First-principles data

Calculations on orthorhombic O$_2$Sr [Cmmm, No. 65] (at 4 GPa) with GW (G₀W₀@PBE) yield a calculated minimum vertical band gap of 5.090 eV.

Calculations on hexagonal SZn (-2.4% biaxial strain in the (0001) plane) with GGA-PBE yield a calculated minimum vertical band gap of 2.087 eV. Experimentally, unstrained SZn (2H, P63mc) has a band gap of 3.91 eV (2 K, gap at Gamma).

With GGA-PBEsol, we obtain for CsCu2Br3 [Cmcm] (+1% uniaxial strain along [010], other dimensions held) a calculated minimum vertical band gap of 1.445 eV. In experiments on unstrained CsCu2Br3 (Cmcm), the optical gap is 3.89 eV (powder, photoluminescence excitation peak at room temperature).

Calculations on hexagonal Ga$_3$NSe$_3$ [P-62m, No. 189] with HSE06@PBE yield a calculated minimum vertical band gap of 2.420 eV.

Calculations on zinc-blende GaAs [F-43m] (-2% biaxial strain in the (001) plane) with AM05 yield a calculated minimum vertical band gap of 0.152 eV. In the lab, unstrained GaAs (cubic, F-43m) shows a band gap of 1.42 eV (direct).

Calculations on hexagonal MnSe [P6$_3$/mmc, No. 194] (+1.5% biaxial strain in the (10-10) plane) with HSE (remark: doubtful: the step to a band edge, which was taken from another method's bands, may not hold here) yield a calculated minimum vertical band gap of 2.358 eV. Experiment gives MnSe (F-43m) a band gap of 3.4 eV (film).

With GGA-PBE, we obtain for LuGaYN3 [Imm2] a calculated minimum vertical band gap of 1.544 eV.

Calculations on hexagonal diamond Si [P63/mmc] (+2.4% uniaxial strain along [0001]) with HSE yield a calculated minimum vertical band gap of 1.950 eV. As measured, unstrained Si (Fd-3m) has a smallest direct gap of 3.48 eV.

With HSE, we obtain for a 2D sheet of BiGeS$_4$Sc a calculated minimum vertical band gap of 1.880 eV.

Calculations on Cd2Zn6S7Se [P3m1] (+1.6% biaxial strain in the (0001) plane) with HSE06@PBE yield a calculated minimum vertical band gap of 2.427 eV.

With GGA-PBEsol, we obtain for alpha-O$_3$Rh$_2$ (+1% biaxial strain in the (0001) plane) a calculated minimum vertical band gap of 0.760 eV. Experiment gives unstrained O3Rh2 (III, Pbca) a band gap of 1.2 eV.

With RPBE+D3, we obtain for SnSiC2 [P3m1] (-0.75% biaxial strain in the (0001) plane) a calculated minimum vertical band gap of 2.129 eV.

Calculations on rhombohedral ordered PbS$_{0.5}$Se$_{0.5}$ [R-3m, No. 166] with GW (G₀W₀@PBE) yield a calculated minimum vertical band gap of 0.634 eV. Experimentally, PbS0.5Se0.5 (alloy, Fm-3m) has a band gap of 0.33 eV (300 K).

With r2SCANh, we obtain for rocksalt NSc (+1.2% biaxial strain in the (001) plane) a calculated minimum vertical band gap of 1.976 eV. When unstrained NSc (rock-salt, Fm-3m) is measured, the smallest direct gap is 2.1 eV.

With HSE, we obtain for cubic C$_4$SiTi$_3$ [P-43m, No. 215] a calculated minimum vertical band gap of 1.807 eV.

Calculations on trigonal ordered In$_{0.75}$Ga$_{0.125}$Al$_{0.125}$N [P3m1, No. 156] (-1.5% uniaxial strain along [0001]) with HSE06@PBE yield a calculated minimum vertical band gap of 1.377 eV.

Calculations on tetragonal InLiO$_2$ [I4$_1$/amd, No. 141] (-1% uniaxial strain along [001]) with GGA-PBE yield a calculated minimum vertical band gap of 2.158 eV.

With GGA-PBEsol, we obtain for tetragonal BBa$_2$Cl$_{17}$Zr$_6$ [I4/m, No. 87] (at 1.5 GPa) a calculated minimum vertical band gap of 1.107 eV.

Calculations on GeSiO4 [Cmmm] (+2.4% uniaxial strain along [100], other dimensions held) with HSE03 yield a calculated minimum vertical band gap of 4.169 eV.

With GGA-PBE, we obtain for tetragonal ordered AlAs$_{0.5}$Sb$_{0.5}$ [P-4m2, No. 115] a calculated minimum vertical band gap of 0.675 eV.

Calculations on HfPtSi [F-43m] (+1% uniaxial strain along [001]) with GGA-PBE yield a calculated minimum vertical band gap of 2.090 eV.

With HSE06@PBE, we obtain for chalcopyrite GeP$_2$Zn (+1.5% uniaxial strain along [001]) a calculated minimum vertical band gap of 2.162 eV. In experiments on unstrained GeP2Zn (chalcopyrite, I-42d), the smallest direct gap is 2.34 eV (298 K, at Gamma).

With HSE06@PBE, we obtain for NbF5 [I4/m] (on the lattice of BiF5) a calculated minimum vertical band gap of 7.122 eV.

Calculations on monoclinic ordered Ba$_{0.5}$Sr$_{0.5}$TiO$_3$ [Pm, No. 6] (+3% uniaxial strain along [100], other dimensions held) with HSE yield a calculated minimum vertical band gap of 4.185 eV. Experiment gives Ba0.5Sr0.5TiO3 (alloy, Pm-3m) a smallest direct gap of 3.96 eV (film, optical transmittance).